| Formula | Symmetry | Method | Cell volume per atom [Å^3/atom] | lab value |
|---|---|---|---|---|
| Y₂(CO₃)₂(C₂O₄)·2H₂O | Cmcm | r2SCAN+rVV10 | 12.5 | - |
| LaIn₂Bi | P4/mmm | r2SCAN+rVV10 | 28.1 | - |
| Hf5Ir3 | P63/mcm | r2SCAN | 18.8 | - |
| K₂LaInBr₆ | P2₁/c | r2SCAN+rVV10 | 36.1 | - |
| Ba₃H₂As₄O₁₄ | C2/c | r2SCAN | 15.1 | - |
| C11H16ClN5O2 | Cc | r2SCAN+rVV10 | 8.6 | - |
| BaLa2Mg2In2 | R-3m | r2SCAN | 33.0 | - |
| LaV₄Fe₈ | I4/mmm | r2SCAN | 14.0 | - |
| Ni₆Ge₅ | C2/m | r2SCAN | 12.6 | - |
| C₁₄H₈O₄ | P2₁/c | r2SCAN+rVV10 | 9.2 | - |
| NaIrTl₂H₆ | P3̄m1 | r2SCAN | 14.6 | - |
| BaF₃ | P2₁/m | r2SCAN | 15.4 | - |
| CoAl₂F₉ | C2/m | r2SCAN+U | 12.3 | - |
| Pt3Bi2S2 | I213 | r2SCAN | 21.9 | volume = 21.25 Å³/atom (diffraction) |
| HoOsB₄ | Pbam | r2SCAN | 10.1 | - |
| Gd₂Co₃Zn₁₄ | R3̄m | r2SCAN | 15.0 | - |